Computed values

Within strained cells' stresses (r²SCAN), Cu2TeSe3 [Cc] is found to have a longitudinal elastic modulus (AMSET input) of 68 GPa.
Sm2Pt3Ga5 [Ibam] was studied in anisotropic Eliashberg theory in r²SCAN, where its anisotropic Eliashberg Tc (r2SCAN) equals 1.9 K.
Ag2ZnSnTe3Se [Cm] was studied in r²SCAN+rVV10, where its average C_abs/V of a small sphere in water (λ = 400–700 nm) equals 6.8 μm² per μm³.
The (100) surface of MgZn3Te4 [P-43m] was studied in r²SCAN+rVV10, where its surface energy per unit area equals 0.51 J/m^2.
Experiment gives Ca2ZnN2 (I4/mmm) a smallest direct gap of 1.9 eV (crystalline Ca2ZnN2, powder). Within G₀W₀@r²SCAN, Ca2ZnN2 [I4/mmm] (start: r²SCAN) is found to have a lowest direct Eg^QP (G0W0 from r2SCAN) of 2.30 eV and a r2SCAN-based G0W0 direct–fundamental gap difference of 0.40 eV.
Within r²SCAN with independent particles and r²SCANh's gap, at long wavelengths, HgZn2S3 [Fdd2] (gap: own, wavelength: 589, thickness: 500) is found to have a long-wavelength refractive index (IPA) of 2.46 and a zero-frequency birefringence at the independent-particle level of 0.023.
Cu4HfTe4 [P-43m] was studied in HSE06, on the structure from r²SCAN+rVV10, of the electrons alone, at long wavelengths, where its birefringence at the HSE06 level equals 0.000 and its n (HSE06) equals 2.883.
Ta2Be3Zn [R-3m] was studied in r²SCAN+rVV10, where its bulk modulus equals 178 GPa.
Ag2V2O7 [P-1] was studied in r²SCAN+U, where its total magnetic moment per atom equals 0.00 μB per atom.
As measured, BaCO3 (Pnma) has a density of 4.3 g/cm³ (synthetic). witherite (BaCO3) [Pnma] was studied in HSE, where its calculated Eg^dir equals 6.28 eV, its mass density equals 4.25 g/cc and its formation energy with respect to competing phases equals -400 meV per atom.
Ba5Cd2Sb4O2 [C2/m] was studied in r²SCAN+rVV10, where its total magnetic moment per atom equals 0.00 μB per atom.
Within r²SCAN+D4 with the gap of HSE06, with independent particles, α-GeTe [R3m] is found to have a film extinction coefficient at 248 nm of 2.50 and an index of refraction of the film at 248 nm of 1.08.
Within r²SCAN, the (101) Tl2SeBr2Cl4 surface [I4/m] is found to have a surface energy per unit area of 0.07 J/m^2.
Tb7RhI12 [R-3] was studied in HSE, where its volume equals 39.1 Å3/atom.
Cr3Si-type Mo3Sn was studied in GGA-PBEsol, where its bulk modulus equals 236 GPa.
Within HSEsol, Ba2HgO2Cl2 [C2/m] is found to have a calculated energy band gap of 5.17 eV.
Tm3InO [Pm-3m] was studied in r²SCAN+rVV10 (remark: 4f moments left out), where its total magnetic moment per atom equals 0.00 μB per atom.
ScAsS [P21/m] (temperature: 300) was studied in Boltzmann equation in r²SCAN (remark: without scattering by electrons; metallic, and in good metals electrons carry most of the heat; the lattice part leaves out scattering by electrons, so may be too high), where its average κL at 300 K (BTE, r2SCAN) equals 8.76 W m⁻¹ K⁻¹, its lowest directional κL at 300 K (r2SCAN) equals 3.68 W m⁻¹ K⁻¹ and its κph anisotropy (most conductive over least conductive direction) at T = 300 K in r2SCAN equals 3.18.
Sc4Ni2InSi4 [C2/m] was studied in r²SCAN, where its total magnetic moment per atom equals 0.00 μB per atom.
Within r²SCAN, ordered PbZr0.5Ti0.5O3 [Fm-3m] is found to have a calculated Eg^dir of 2.89 eV.
Within r²SCAN, Zn3GaO4 [I-42m] is found to have a total magnetic moment per atom of 0.00 μB per atom.
the (0001) Rh2Au surface [P-3m1] was studied in r²SCAN, where its surface energy per unit area equals 1.44 J/m^2.
Within r²SCAN+rVV10, the (001) surface of SrTiN2 [P4/nmm] is found to have a surface energy per unit area of 0.91 J/m^2.
Within r²SCAN, Zr5Si3C [P63/mcm] is found to have a principal plasma energy ratio ħω_p,mid/ħω_p,max of 0.61, a solar absorptance of a flat surface of 50 %, a visible light transmittance of a film 10 nm thick of 22 %, a plasmonic figure of merit −ε′/ε″ at 633 nm of 0.00, a reflectance at 633 nm of 46 % and a polarization contrast in reflectance at 633 nm of 3 points.